Calculated properties

crystal & symmetry & system & functional & remark & result & experiment \\
\hline
Ta$_3$W$_2$Ru & P4/mmm & - & HSE06 & - & calculated band gap 0.00 eV & - \\
LiAgAl$_2$Se$_4$ & I-42m & - & r²SCAN+rVV10 & - & mean atomic volume 23.4 Å3/atom & - \\
CrPd$_2$Ni$_3$P$_3$ & Amm2 & - & SevenNet-l3i5 (machine-learned potential) & - & modulus of rigidity (Hill average) 31.37 GPa; E$_{VRH}$ 89.35 GPa; maximum phonon frequency at Γ (simulation cell) 360.1 cm^-1; alloy formation enthalpy from the P-62m parent compounds PdNiP and CrNiP 4.380 meV atom⁻¹; Poisson's ratio (Voigt–Reuss–Hill average) 0.424; longitudinal wave speed c$_L$ in a polycrystal 5.415 km s⁻¹ & - \\
RuCu & I41/amd & - & PBEsol & - & (ρλ)_avg over directions 6.622 10⁻¹⁶ Ω m²; (ρλ)_ab 6.343 10⁻¹⁶ Ω m²; c-axis resistivity scaling figure of merit (ρ$_{0λ}$) 7.258 10⁻¹⁶ Ω m²; Poisson's ratio (Voigt–Reuss–Hill average) 0.348; longitudinal wave speed c$_L$ in a polycrystal 5.762 km s⁻¹; transverse sound velocity v$_t$ of the polycrystalline aggregate 2.778 km s⁻¹ & - \\
PdNiCuAl & I-4m2 & - & LDA & - & density of states N(E) averaged over approximately E$_F$ ± 0.2 eV 0.270 states/eV per atom; Fermi-surface average of v$_F$ 8.404 10⁵ m/s & - \\
Ag$_2$WS$_4$ & I-42m & - & optB88-vdW & - & formation energy -0.42 eV atom⁻¹ & - \\
PdAg$_5$ & Cmmm & (100)-plane biaxial strain: +2.4%, cell clamped out of plane & HSE06 & without LO-TO splitting & highest optical phonon frequency at Γ 143 cm^-1 & - \\
PbMgCd$_2$Zn$_2$Se$_6$ & Cm & - & WC & doubtful: it includes the strain energy of another functional's geometry & formation energy -0.64 eV atom⁻¹ & - \\
GaB$_2$Sb$_3$ & P3m1 & - & PBEsol & - & softest optical mode frequency at q = 0 (negative if unstable) 48.60 cm^-1 & - \\
BaGd$_2$O$_3$ & P-3m1 & - & AM05+U+SOC & not the ground state & net magnetization 2.35 μB per atom & - \\
In$_3$Ga$_2$Al$_2$As$_7$ & R3m & in the In$_3$Ga$_2$Al$_2$Sb$_7$ lattice & TPSS & - & calculated band gap 0.00 eV & - \\
BeCN$_2$ & I-4m2 & - & PBEsol & - & single-crystal elastic constant C33 465.3 GPa; single-crystal elastic constant C44 8.11 GPa; Poisson's ratio (Voigt–Reuss–Hill average) 0.368 & - \\
SnSi$_5$C$_6$ & P1 & - & PBEsol & - & maximum phonon frequency at Γ (simulation cell) 958.1 cm^-1; alloy formation enthalpy from the Imm2 parent compounds SiC and SnC 59.71 meV atom⁻¹ & - \\
Rb$_2$SBr$_4$ & I4/mmm & - & r2SCAN & without LO-TO splitting & highest optical phonon frequency at Γ 215 cm^-1 & - \\
Hf$_3$NbC$_4$ & Pm-3m & - & HSE03 & - & density of states N(E) averaged over approximately E$_F$ ± 0.2 eV 0.162 states/eV per atom & - \\
Cd$_2$AgZn & P4mm & - & PET-MAD-S 1.6 (machine-learned potential) & doubtful: it relaxed to a cell whose proportions differ from the given one's by over 8% & formation energy -0.01 eV atom⁻¹ & - \\
epsilon-Ti2N & P42/mnm & - & r²SCAN+SOC & - & mean atomic volume 12.3 Å3/atom & volume = 12.37 Å³/atom (diffraction) \\
Cu$_2$HgGeS$_2$Te$_2$ & C2 & - & HSE06 & - & calculated lowest direct band-gap energy E$_{dir}$ 0.723 eV & - \\
TaGe$_2$ & I4/mmm & - & LDA & - & softest optical mode frequency at q = 0 (negative if unstable) 168.2 cm^-1 & - \\
Hf$_3$TiZn$_4$ & Im-3m & - & PBEsol & - & transverse sound velocity v$_t$ of the polycrystalline aggregate 2.258 km s⁻¹; Debye temperature from elastic constants 294.1 K & - \\
AlGa$_3$Se$_2$S$_2$ & Pm & - & HSE06+D3 & - & ρ 4.017 g/cm³; mean NN distance 2.353 Å; cell parameter a 6.359 Å; length of lattice vector b 3.677 Å; lattice parameter c 8.353 Å; interaxial angle β in the conventional cell 104.1 degrees & - \\
NaCaSb & F-43m & - & PET-OMat-S+D3(BJ) (machine-learned potential) & - & formation energy -0.75 eV atom⁻¹ & - \\
MnIn4 & Im-3m & - & PET-OMat-S (machine-learned potential) & - & mean atomic volume 23.7 Å3/atom & - \\
Au2HgSnSeTe3 & Cm & - & vdW-DF3-opt2 & doubtful: the cells may differ in a second way, such as a distortion that only some of them made, so their differences needn't come from the stated change & density of states N(E) averaged over approximately E$_F$ ± 0.2 eV 0.102 states/eV per atom & - \\